Simulation summary

r²SCANh gives La<sub>2</sub>GeP<sub>2</sub>O<sub>2</sub> [P-4m2, #115] an ε<sub>s</sub> of 20.3.
As measured, FeCuO2 (R-3m) has a volume of 11.41 Å³/atom (diffraction). r²SCAN+U gives FeCuO<sub>2</sub> [I-4m2, #119] an atomic volume of 14.2 Å3/atom.
G₀W₀@r²SCAN, with spin-orbit coupling where it matters, averaged at 300 K, over all directions gives ScTlS<sub>2</sub> [R-3m, #166] a mean G₀W₀ electron effective mass of 0.71 mₑ.
r2SCAN meta-GGA predicts that Cu2GaAlO4 [R-3m] has a theoretical density of 5.75 g cm⁻³, an energy above the convex hull of competing phases of 10 meV/atom and an atomization energy per atom of 5.09 eV per atom.
r²SCAN+rVV10, from the Fermi surface predicts that HgCs<sub>2</sub>SbCl<sub>6</sub> [Fm-3m, #225] has an average plasma frequency ω<sub>p</sub> of 2.54 eV.
Meep, on r²SCAN with the gap of HSE06 gives zinc-blende GaN an efficiency η of a metalens zone (λ = 532 nm) of 47 %.
r²SCAN+rVV10 predicts that Y2MnTe7 [Cmmm] (remark: the magnetic order is undecided) has a maximum local moment m<sub>max</sub> of 4.29 Bohr magnetons, a μ<sub>0M</sub> of 0.18 T, an absolute value of the spin polarization at E<sub>F</sub> of 48 % and an energy by which FM order is favored over the best competing order of 1 meV per magnetic atom.
r2SCAN meta-GGA gives Pd<sub>5</sub>Ti<sub>4</sub>Sb<sub>5</sub> [I-4, #82] an electron velocity at the Fermi level of 1.55 10⁵ m/s.
r2SCAN meta-GGA predicts that Ir<sub>3</sub>Si<sub>2</sub> [R-3c, #167] has a K<sub>0</sub> of 235 GPa.
Measurements on SeO2 (P42/mbc) find a volume of 14.75 Å³/atom (286 K, diffraction). r²SCAN+rVV10 predicts that SeO<sub>2</sub> [Pna2<sub>1</sub>, #33] has an atomic volume of 14.4 Å3/atom.
r²SCAN+rVV10 gives the (001) face of Hf<sub>3</sub>SrS<sub>6</sub> [C2/m, #12] an E<sub>vac</sub> − E<sub>F</sub> of 1.76 eV.
r²SCAN+rVV10 predicts that Pr<sub>3</sub>Ca<sub>2</sub>As<sub>4</sub>Br [R-3m, #166] has a shear modulus of elasticity of 35 GPa and a Young's modulus of elasticity of 87 GPa.
r²SCAN with the coupling to phonons gives Ti3NbN4 [P63/mmc] a Sommerfeld coefficient γ (r2SCAN, SOC-corrected where applicable) of 17.61 mJ/(mol K²).
PBE0 gives HfVF6 [Fm-3m] an E<sub>form</sub> of -3.73 eV per atom.
r2SCAN meta-GGA gives Be<sub>3</sub>Pd<sub>2</sub>Zr [P6/mmm, #191] (spin-orbit: if heavy) a r2SCAN resistivity of a square wire of width 8 nm at 300 K, including any spin-orbit correction of 25.4 μΩ-cm.
G₀W₀@r²SCAN predicts that MoK<sub>2</sub>O<sub>4</sub> [C2/m, #12] (gap: G0W0) has a calculated G0W0 direct quasiparticle gap of 7.60 eV.
r2SCAN meta-GGA gives the (112) surface of HfVMo [Imma] a surface energy per unit area of 2.68 J m⁻².
r2SCAN meta-GGA predicts that the (11-20) surface of In3HfO6 [R-3] has a surface energy per unit area of 0.20 J m⁻².
r2SCAN meta-GGA predicts that LiWSbO6 [R3] has a maximum electromechanical coupling coefficient k_t² of 2.0 %, a highest longitudinal piezoelectric charge constant of 4.4 pC/N, a maximum longitudinal piezoelectric stress coefficient of 1.11 C m⁻², a maximum effective transverse piezoelectric coefficient e<sub>31</sub>,f of 1.32 C m⁻², a maximum longitudinal piezoelectric voltage coefficient of 18.7 mV m/N and a maximum piezoelectric energy-harvesting FOM (e<sub>31</sub>,f)²/(ε_0ε_r) of 7.7 GPa.
DD-r²SCANH with spin-orbit coupling gives RhPS [P2<sub>1</sub>3, #198] a calculated VBM–CBM gap of 2.01 eV.
r2SCAN meta-GGA predicts that Re<sub>5</sub>Mo<sub>3</sub> [R32, #155] has an E<sub>form</sub> of 0.04 eV per atom.
r2SCAN meta-GGA gives the (11-21) surface of TmNb3O6 [P6322] (remark: may be polar) a surface energy per unit area of 2.03 J m⁻².
DD-RSH-CAM predicts that CdPrRbS<sub>3</sub> [P6<sub>3</sub>mc, #186] (remark: 4f levels left out) has a calculated VBM–CBM gap of 3.77 eV.
r2SCAN meta-GGA predicts that TiTl<sub>5</sub>F<sub>9</sub> [Pmc2<sub>1</sub>, #26] has an optical dielectric constant calculated with r2SCAN of 3.39.
r2SCAN meta-GGA gives AlLaSr<sub>2</sub>Ge<sub>2</sub>O<sub>9</sub> [P3m1, #156] a magnetic moment per atom of 0.00 μB per atom.
r²SCAN with the gap of HSE06, with independent particles gives BaSrMg4N4 [P-3m1] a k (film, λ = 193 nm) of 1.21 and a n<sub>film</sub>(193 nm) of 2.36.
r2SCAN meta-GGA gives BeV<sub>2</sub>C<sub>2</sub> [P6<sub>3</sub>/mmc, #194] an E<sub>form</sub> of -0.38 eV per atom.
r2SCAN meta-GGA gives Os<sub>2</sub>Pa [C222<sub>1</sub>, #20] a current spin polarization P (majority minus minority) of 0.00 %, a min. plasma freq. over all directions of 1.53 eV, a largest principal value of the plasma frequency tensor of 1.88 eV, a ρλ figure of merit of 24.0 10⁻¹⁶ Ω m², a (ρλ)_min (best transport axis) of 19.6 10⁻¹⁶ Ω m² and a ρ × λ (worst-case axis) of 29.3 10⁻¹⁶ Ω m².
HSE06 hybrid DFT predicts that SnLa<sub>2</sub>S<sub>5</sub> [Pbam, #55] has a calculated VBM–CBM gap of 0.59 eV.
r²SCAN+rVV10 gives Zn2InPS2 [Pca21] an atomic volume of 21.3 Å3/atom.
r²SCAN+rVV10 predicts that the (111) face of Tc<sub>3</sub>ThC [Pm-3m, #221] has an E<sub>vac</sub> − E<sub>F</sub> of 4.03 eV.
DFT (PBEsol) gives SnPt<sub>2</sub>CsGe [I4mm, #107] a theoretical density of 9.19 g cm⁻³, an energy above the convex hull of competing phases of 41 meV/atom and a total DOS at the Fermi energy of 0.34 per eV per atom.